When Ba3CeAcO6 (space group P3m1) is calculated with r2SCAN, the G is 33 GPa and the Young's modulus E is 87 GPa.
We ran r2SCAN+rVV10 on Li3SbS4 (space group Pban) and found that its enthalpy of formation is -0.92 eV per atom.
When BaSr3SbI5 (space group Cm) is calculated with r2SCAN+D3, the calculated smallest valence-to-conduction band separation at the same k-point is 1.75 eV.
When NbMoTe3I (space group P3m1) is calculated with r2SCAN+rVV10, the net spin moment is 0.00 μB/atom.
When Mn2Co4SnSb (space group P4/mmm) is calculated with PBE, the V/N is 13.5 Å^3/atom.
When V2Os5AlB2 (space group P4/mbm) is calculated with PBE, the density is 14.65 g cm⁻³, the E_coh per atom is 7.16 eV per atom and the DOS at the Fermi level is 0.63 per eV per atom.
We ran r2SCAN+U on Bi2FeCrO6 (space group R3) and found that its bulk modulus K is 125 GPa.
We ran r2SCAN on Sr2FeO4 (space group I4/mmm) (remark: the magnetic order is undecided) and found that its maximum local magnetic moment is 3.12 μ_B, its net magnetization is 0.49 T, its abs(P(EF)) is 36 % and its energy of the lowest non-ferromagnetic order relative to the ferromagnetic state is 2 meV per magnetic atom. Experiment gives Sr2FeO4 (I4/mmm) an ordered moment of 3.5 μB (for Fe, the largest in a cycloid that falls to 1.9 μB, at 1.8 K, by neutron diffraction, on a powder).
When AlBO3 (space group C2/c) (non-spin-polarized) is calculated with PBE, the enthalpy of formation is -2.63 eV per atom.
When Na2SeI6 (space group R-3) is calculated with r2SCAN+rVV10, the V/N is 36.2 Å^3/atom.
We ran r2SCAN on TlMnRhSe3 (space group P63mc) and found that its E(trial's own order) − E(lowest order found, collinear or not) is 19.5 meV per magnetic atom, its energy lowering due to spin noncollinearity with the structure frozen is 16.7 meV per magnetic atom, its angle between the nearest non-collinear spins is 120 deg, its energy lowering from the most stable collinear to a non-collinear spin structure is 15.5 meV per magnetic atom, its noncoplanar stabilization energy relative to the most stable coplanar or collinear spin configuration is 0.0 meV per magnetic atom and its stabilisation of the most favourable collinear or non-collinear magnetic structure with respect to FM is 151 meV per magnetic atom.
We ran HSE06 on CsPF6 (space group R-3m) and found that its calculated energy band gap is 10.00 eV.
We ran r2SCAN on Rb2SrHfO4 (space group P2/c) and found that its density is 6.08 g cm⁻³, its signed distance to the hull of all other phases (positive above) is 18 meV per atom and its E_coh per atom is 5.38 eV per atom.
When Na3TlBr4 (space group R-3m) is calculated with r2SCAN+rVV10, the V/N is 28.0 Å^3/atom.
We ran r2SCAN on ordered GdGa0.5Al1.5 (space group R-3m) and found that its enthalpy of formation is -0.59 eV per atom.
We ran r2SCAN on CePd2Al5 (space group Immm) and found that its enthalpy of formation is -0.73 eV per atom.